Simulation summary

Task: estimate the PET-OMat-S (machine-learned potential) result for Sc4Hf2TlIn (P4/mmm) (superlattice with 1/1 periodicity).
Answer: second-order elastic constant C44 62.20 GPa, Poisson's ratio from the Hill-averaged bulk and shear moduli 0.254, longitudinal sound velocity vl (polycrystalline) 3.995 km/s, vt (polycrystal) 2.293 km/s and θD^el 266.2 K

Q: What does PET-MAD-S 1.6 (machine-learned potential) give for FrZnAs (P-6m2)?
A: The second-order elastic constant C44 is 11.00 GPa, the Poisson's ratio from the Hill-averaged bulk and shear moduli is 0.263, the longitudinal sound velocity vl (polycrystalline) is 3.143 km/s, the vt (polycrystal) is 1.783 km/s and the θD^el is 185.6 K.

Task: estimate the MACE-MPA-0 (machine-learned potential) result for W4Cr (R-3m).
Answer: second-order elastic constant C44 145.7 GPa, Γ-point frequency of the computational cell's topmost phonon branch 257.0 cm⁻¹, Poisson's ratio from the Hill-averaged bulk and shear moduli 0.319, longitudinal sound velocity vl (polycrystalline) 5.518 km/s, vt (polycrystal) 2.846 km/s and θD^el 382.5 K

Q: What does PET-OMat-S (machine-learned potential) give for MoPdCoNiGe2 (P4mm) (superlattice with 1/1 periodicity)?
A: The second-order elastic constant C44 is 52.57 GPa, the Poisson's ratio from the Hill-averaged bulk and shear moduli is 0.355, the longitudinal sound velocity vl (polycrystalline) is 5.193 km/s, the vt (polycrystal) is 2.461 km/s and the θD^el is 343.1 K.

Q: What does PET-OMat-S (machine-learned potential) give for SmInSe2 (R-3m)?
A: The second-order elastic constant C44 is 22.46 GPa, the Γ-point frequency of the computational cell's topmost phonon branch is 156.2 cm⁻¹, the Poisson's ratio from the Hill-averaged bulk and shear moduli is 0.249, the longitudinal sound velocity vl (polycrystalline) is 3.313 km/s, the vt (polycrystal) is 1.917 km/s and the θD^el is 203.6 K.

Q: What does SevenNet-0 (machine-learned potential) give for Sc2Rh4Ni2BC (P4/mmm) (superlattice with 1/1 periodicity)?
A: The second-order elastic constant C44 is 17.33 GPa, the Poisson's ratio from the Hill-averaged bulk and shear moduli is 0.408, the longitudinal sound velocity vl (polycrystalline) is 5.417 km/s, the vt (polycrystal) is 2.133 km/s and the θD^el is 302.5 K.

Task: estimate the MACE-MPA-0 (machine-learned potential) result for BaCa2Mg (P4mm).
Answer: second-order elastic constant C44 15.48 GPa, Poisson's ratio from the Hill-averaged bulk and shear moduli 0.272, longitudinal sound velocity vl (polycrystalline) 3.460 km/s, vt (polycrystal) 1.935 km/s and θD^el 184.7 K

Task: estimate the MEAM (force field) result for MnCo3 (P4/mmm).
Answer: second-order elastic constant C44 111.1 GPa, Γ-point frequency of the computational cell's topmost phonon branch 248.4 cm⁻¹ and Poisson's ratio from the Hill-averaged bulk and shear moduli 0.387

Q: What does PET-OMAD-S (machine-learned potential) give for WPd2Cd (R-3m)?
A: The second-order elastic constant C44 is 50.02 GPa, the Γ-point frequency of the computational cell's topmost phonon branch is 198.6 cm⁻¹, the Poisson's ratio from the Hill-averaged bulk and shear moduli is 0.393, the longitudinal sound velocity vl (polycrystalline) is 4.154 km/s, the vt (polycrystal) is 1.743 km/s and the θD^el is 234.0 K.

Q: What does SevenNet-0 (machine-learned potential) give for ordered ZnS0.5Se0.25Te0.25 (I-4)?
A: The second-order elastic constant C44 is 27.12 GPa, the Poisson's ratio from the Hill-averaged bulk and shear moduli is 0.351, the longitudinal sound velocity vl (polycrystalline) is 4.185 km/s, the vt (polycrystal) is 2.004 km/s and the θD^el is 235.1 K.

Task: estimate the PET-OMat-S (machine-learned potential) result for BaMg3Ag2 (P6/mmm).
Answer: second-order elastic constant C44 18.56 GPa, Γ-point frequency of the computational cell's topmost phonon branch 271.3 cm⁻¹, Poisson's ratio from the Hill-averaged bulk and shear moduli 0.307, longitudinal sound velocity vl (polycrystalline) 3.570 km/s, vt (polycrystal) 1.884 km/s and θD^el 211.3 K

Q: What does SevenNet-l3i5 (machine-learned potential) give for NbNi (P4/mmm) (remark: doubtful: it relaxed to a cell whose proportions differ from the given one's by over 8%)?
A: The second-order elastic constant C44 is 95.93 GPa, the Γ-point frequency of the computational cell's topmost phonon branch is 252.3 cm⁻¹, the Poisson's ratio from the Hill-averaged bulk and shear moduli is 0.399, the longitudinal sound velocity vl (polycrystalline) is 5.896 km/s, the vt (polycrystal) is 2.421 km/s and the θD^el is 334.3 K.

Task: estimate the MACE-MPA-0 (machine-learned potential) result for CdTiGa2 (P4/mmm).
Answer: second-order elastic constant C44 53.57 GPa, Poisson's ratio from the Hill-averaged bulk and shear moduli 0.281, longitudinal sound velocity vl (polycrystalline) 4.713 km/s, vt (polycrystal) 2.602 km/s and θD^el 336.0 K

In the lab, AlP (F-43m) shows a Debye temperature of 687 K (300 K).
Task: estimate the GFN1-xTB (tight binding) result for NiAs-type AlP (P63/mmc).
Answer: second-order elastic constant C44 16.74 GPa, Poisson's ratio from the Hill-averaged bulk and shear moduli 0.378, longitudinal sound velocity vl (polycrystalline) 6.487 km/s, vt (polycrystal) 2.877 km/s and θD^el 371.9 K

Q: What does SevenNet-0 (machine-learned potential) give for BaNi2Ga (R-3m)?
A: The second-order elastic constant C44 is 11.23 GPa, the Γ-point frequency of the computational cell's topmost phonon branch is 225.8 cm⁻¹, the Poisson's ratio from the Hill-averaged bulk and shear moduli is 0.317, the longitudinal sound velocity vl (polycrystalline) is 3.609 km/s, the vt (polycrystal) is 1.870 km/s and the θD^el is 222.9 K.

Task: estimate the PET-OMat-S (machine-learned potential) result for NiPtAuZn (P4/mmm) (superlattice with 1/1 periodicity).
Answer: second-order elastic constant C44 67.80 GPa, Poisson's ratio from the Hill-averaged bulk and shear moduli 0.366, longitudinal sound velocity vl (polycrystalline) 3.917 km/s, vt (polycrystal) 1.800 km/s and θD^el 247.5 K

Q: What does PBEsol give for CrHfN2 (I41/amd)?
A: The second-order elastic constant C44 is 124.7 GPa, the Poisson's ratio from the Hill-averaged bulk and shear moduli is 0.252, the longitudinal sound velocity vl (polycrystalline) is 6.610 km/s, the vt (polycrystal) is 3.804 km/s and the θD^el is 580.1 K.

Measurements on AlN (P63mc) find a C44 of 118 GPa, a Poisson's ratio of 0.237 (isotropic average of measured elastic constants), a Knoop hardness of 1230 kgf/mm² (hexagonal, load 1 kgf), a longitudinal speed of sound of 10400 m/s (single crystal, thickness extensional mode), a transverse speed of sound of 6.4 km/s (from the single-crystal elastic constants) and a Debye temperature of 950 K.
Task: estimate the PET-MAD-S 1.6 (machine-learned potential) result for AlN.
Answer: second-order elastic constant C44 117.7 GPa, Poisson's ratio from the Hill-averaged bulk and shear moduli 0.231, empirical-model Hv 19.10 GPa, longitudinal sound velocity vl (polycrystalline) 10.51 km/s, vt (polycrystal) 6.220 km/s and θD^el 939.5 K

Task: estimate the SevenNet-0 (machine-learned potential) result for SrPd2GaSi (P4/nmm).
Answer: second-order elastic constant C44 22.82 GPa, Poisson's ratio from the Hill-averaged bulk and shear moduli 0.397, longitudinal sound velocity vl (polycrystalline) 4.032 km/s, vt (polycrystal) 1.668 km/s and θD^el 208.7 K

Q: What does WC give for ordered Hg0.75Zn0.25Se0.25S0.25Te0.5 (P3m1) (superlattice with 1/1 periodicity)?
A: The second-order elastic constant C44 is 12.28 GPa, the Γ-point frequency of the computational cell's topmost phonon branch is 259.7 cm⁻¹, the Poisson's ratio from the Hill-averaged bulk and shear moduli is 0.363, the longitudinal sound velocity vl (polycrystalline) is 3.065 km/s, the vt (polycrystal) is 1.420 km/s and the θD^el is 154.7 K.

Q: What does MACE-MPA-0 (machine-learned potential) give for Co4Al3Si (P4/mmm)?
A: The second-order elastic constant C44 is 138.6 GPa, the Γ-point frequency of the computational cell's topmost phonon branch is 395.6 cm⁻¹, the Poisson's ratio from the Hill-averaged bulk and shear moduli is 0.273, the longitudinal sound velocity vl (polycrystalline) is 7.380 km/s, the vt (polycrystal) is 4.125 km/s and the θD^el is 609.8 K.

Task: estimate the PET-OMAD-S (machine-learned potential) result for ordered Ba0.5Sr0.5ZnSi (P4mm).
Answer: second-order elastic constant C44 26.54 GPa, Γ-point frequency of the computational cell's topmost phonon branch 254.2 cm⁻¹, Poisson's ratio from the Hill-averaged bulk and shear moduli 0.241, longitudinal sound velocity vl (polycrystalline) 3.957 km/s, vt (polycrystal) 2.312 km/s and θD^el 266.6 K

Q: What does EAM (force field) give for Ta4FeCo (I422)?
A: The second-order elastic constant C44 is 52.36 GPa, the Poisson's ratio from the Hill-averaged bulk and shear moduli is 0.356, the longitudinal sound velocity vl (polycrystalline) is 3.881 km/s, the vt (polycrystal) is 1.833 km/s and the θD^el is 245.2 K.

Task: estimate the PET-MAD-S 1.6 (machine-learned potential) result for SrCuGaN (P4/nmm).
Answer: second-order elastic constant C44 31.50 GPa, Poisson's ratio from the Hill-averaged bulk and shear moduli 0.318, longitudinal sound velocity vl (polycrystalline) 4.724 km/s, vt (polycrystal) 2.440 km/s and θD^el 315.2 K

Task: estimate the SevenNet-l3i5 (machine-learned potential) result for ZrNi2Ge2 (I4/mmm).
Answer: second-order elastic constant C44 37.53 GPa, Γ-point frequency of the computational cell's topmost phonon branch 280.6 cm⁻¹, Poisson's ratio from the Hill-averaged bulk and shear moduli 0.398, longitudinal sound velocity vl (polycrystalline) 5.032 km/s, vt (polycrystal) 2.071 km/s and θD^el 282.2 K

Q: What does PET-OMAD-S (machine-learned potential) give for CaLaTe2 (P4/mmm)?
A: The second-order elastic constant C44 is 9.41 GPa, the Γ-point frequency of the computational cell's topmost phonon branch is 162.8 cm⁻¹, the Poisson's ratio from the Hill-averaged bulk and shear moduli is 0.305, the longitudinal sound velocity vl (polycrystalline) is 3.726 km/s, the vt (polycrystal) is 1.972 km/s and the θD^el is 206.8 K.

Task: estimate the PET-OMAD-S (machine-learned potential) result for WPd4 (I4/m).
Answer: second-order elastic constant C44 124.3 GPa, Γ-point frequency of the computational cell's topmost phonon branch 223.1 cm⁻¹, Poisson's ratio from the Hill-averaged bulk and shear moduli 0.329, longitudinal sound velocity vl (polycrystalline) 5.045 km/s, vt (polycrystal) 2.548 km/s and θD^el 348.5 K

Q: What does PBEsol give for ordered Sr0.5Ca0.5AgP (P-3m1)?
A: The second-order elastic constant C44 is 34.89 GPa, the Γ-point frequency of the computational cell's topmost phonon branch is 264.3 cm⁻¹, the Poisson's ratio from the Hill-averaged bulk and shear moduli is 0.251, the longitudinal sound velocity vl (polycrystalline) is 4.794 km/s, the vt (polycrystal) is 2.764 km/s and the θD^el is 329.2 K.

Q: What does vdW-DF-cx give for ordered FrZn0.5Cd0.5As (P-6m2) (superlattice with 1/1 periodicity)?
A: The second-order elastic constant C44 is 12.51 GPa, the Poisson's ratio from the Hill-averaged bulk and shear moduli is 0.259, the longitudinal sound velocity vl (polycrystalline) is 2.833 km/s, the vt (polycrystal) is 1.616 km/s and the θD^el is 166.1 K.

Task: estimate the PET-OMat-S (machine-learned potential) result for YAgTe2 (P-3m1).
Answer: second-order elastic constant C44 11.92 GPa, Γ-point frequency of the computational cell's topmost phonon branch 171.8 cm⁻¹, Poisson's ratio from the Hill-averaged bulk and shear moduli 0.353, longitudinal sound velocity vl (polycrystalline) 3.203 km/s, vt (polycrystal) 1.526 km/s and θD^el 166.3 K

Q: What does PET-OMat-S (machine-learned potential) give for HfMn2As2 (I4/mmm)?
A: The second-order elastic constant C44 is 48.21 GPa, the Γ-point frequency of the computational cell's topmost phonon branch is 371.1 cm⁻¹, the Poisson's ratio from the Hill-averaged bulk and shear moduli is 0.351, the longitudinal sound velocity vl (polycrystalline) is 5.054 km/s, the vt (polycrystal) is 2.421 km/s and the θD^el is 328.5 K.

Task: estimate the PET-OMat-S (machine-learned potential) result for ordered IrCoSi0.5Ge0.5 (P4/nmm) (superlattice with 2/2 periodicity).
Answer: second-order elastic constant C44 30.93 GPa, Poisson's ratio from the Hill-averaged bulk and shear moduli 0.380, longitudinal sound velocity vl (polycrystalline) 4.846 km/s, vt (polycrystal) 2.130 km/s and θD^el 303.9 K